Calculated properties

[PBEsol] ordered AlTe₀.₅Se₀.₅, neutral V_Te in a sheet, calculated in a cell of 36 atoms (remark: doubtful): ionization potential = 5.36 eV
[r²SCAN] cubic K2SiF6 [Fm-3m], (110) surface, 5.7 Å film: ionization potential = 8.71 eV
[LDA] Pb₇S₆Se [C2/m], (110) surface, 8.3 Å thin film: ionization potential = 5.01 eV
[WC] rock-salt AgCl [Fm-3m], (001) surface, 5.4 Å film: ionization potential = 5.73 eV [experiment: AgCl (Fm-3m): ionisation energy = 6 eV (photoemission threshold)]
[PBEsol+D3(BJ)] rhombohedral dibismuth triselenide, nanosheet, 2-layer: ionization potential = 5.61 eV
[r2SCAN+D3(BJ)] ordered In₀.₅Ga₀.₅As [P3m1], (11-20) surface, 6.3 Å thin film: ionization potential = 5.47 eV
[HSE06@PBE] ordered In₀.₄Ga₀.₄Al₀.₂As [Cm], (010) surface, 4.1 Å thin film: ionization potential = 5.60 eV
[LAK] stishovite (silicon(IV) oxide) [P4₂/mnm], (100) surface, 18.9 Å thin film: ionization potential = 9.07 eV [experiment: SiO2 (amorphous): ionisation energy = 9.4 eV]
[revPBE] BaFe₂PAs [I4mm], (100) surface, 3.8 Å thin film (remark: doubtful): ionization potential = 4.19 eV
[HSE06] silver pertechnetate (AgTcO₄) [I4₁/a], (001) surface, 11.1 Å thin film: ionization potential = 7.79 eV
[HSE06] NaLuS2 [R-3m], (11-20) surface, 7.6 Å film: ionization potential = 5.73 eV
[HSE06@PBE] KO3Br [R3m], (11-20) surface, 6.0 Å film: ionization potential = 7.93 eV
[LDA] Bi₃SbSe₆, neutral V_Se (site 2 of 6) in a sheet, calculated in a cell of 20 atoms (remark: doubtful): ionization potential = 5.35 eV
[TPSS] titanium(IV) oxide (TiO₂) [Pnma], (001) surface, 18.0 Å thin film: ionization potential = 6.59 eV [experiment: TiO2 (P42/mnm): ionisation energy = 7.57 eV (single crystal, (001) face, UPS work function plus XPS valence-band edge)]
[PBE] ditantalum pentoxide (Ta₂O₅) [Pmmn], (010) surface, 6.5 Å thin film: ionization potential = 5.32 eV
[PBE] ordered Cd₀.₅Zn₀.₅Se₀.₅Te₀.₅ [R3m], (11-20) surface, 8.8 Å thin film: ionization potential = 5.49 eV
[PBEsol] Ge2Si [Imma], (100) surface, 7.9 Å film, hydrogen-capped: ionization potential = 4.50 eV
[PBE] ordered Cd₀.₄Zn₀.₆S₀.₈Se₀.₂ [R3m], (11-20) surface, 6.0 Å thin film: ionization potential = 6.02 eV
[PBEsol] ordered Hf₀.₅Zr₀.₅O₂ [P2₁/m], (010) surface, 5.4 Å thin film: ionization potential = 5.21 eV
[LDA] ordered Cd₀.₅Hg₀.₅Se₀.₅Te₀.₅ [P3m1], (11-20) surface, 4.4 Å thin film: ionization potential = 5.66 eV
[PBE] tungsten(IV) sulfide (WS₂), nanosheet: ionization potential = 5.72 eV
[PBE+D3] NaZnP [P4/nmm], (100) surface, 12.0 Å thin film: ionization potential = 3.49 eV
[r²SCAN] diantimony triselenide (Sb₂Se₃), nanosheet: ionization potential = 5.31 eV
[LDA] CuPt-ordered Ga₀.₅Al₀.₅As, (11-20) surface, 6.0 Å thin film: ionization potential = 5.33 eV